Q: What does PET-OMAD-S (machine-learned potential) give for AlMg₂AgSe₄ (I4̄2m, No. 121)?
A: The VRH shear modulus G is 16.02 GPa, the Young's modulus (Voigt–Reuss–Hill average) is 43.55 GPa, the elastic stiffness coefficient c11 is 66.35 GPa, the elastic stiffness coefficient c12 is 45.91 GPa, the elastic stiffness coefficient c13 is 44.28 GPa and the elastic stiffness coefficient c33 is 63.23 GPa.

Q: What does DFT-PBEsol give for CsLiSe (P-6m2)?
A: The mean long-wavelength refractive index is 2.071 and the optical birefringence (extraordinary minus ordinary) is 0.126.

Task: estimate the DFT-PBEsol result for LaNbSi3 (P63/mmc).
Answer: lowest ω_opt(Γ) (< 0 if imaginary) 92.72 1/cm, phonon-limited in-plane resistivity ρab at 300 K 60.08 μΩ-cm, ρc (phonon-limited, 300 K) 43.15 μΩ-cm, EPC constant λ 0.552 and average distance an electron travels between collisions at 300 K 4.859 nm

Q: What does DFT-PBEsol give for CuGa3P2Te2 (P-4m2) (on the lattice of CuGa3P2Se2)?
A: The computed minimum direct band gap is 0.169 eV.

Task: estimate the DFT-HSE06 result for 4H-SiC (at 10 gigapascals).
Answer: computed energy gap 3.19 eV
As measured, SiC (4H, P63mc) at ambient pressure has a band gap of 3.2 eV (298 K).

Task: estimate the r2SCAN+D3(BJ) result for Sn₃Se₄Te₂ (P3̄m1, No. 164) (+1.6% [112̄0] uniaxial strain) (remark: without LO-TO splitting).
Answer: maximum zone-center phonon frequency (no LO-TO splitting) 241 1/cm

Task: estimate the DFT-PBEsol result for SnGaAg₂Sr (I4mm, No. 107).
Answer: bulk modulus K 62 GPa

Q: What does DFT-r2SCAN give for LiAlO2 (R-3m)?
A: The atomic volume is 9.7 A^3/atom.
As measured, LiAlO2 (P41212) has a volume of 10.52 Å³/atom (diffraction).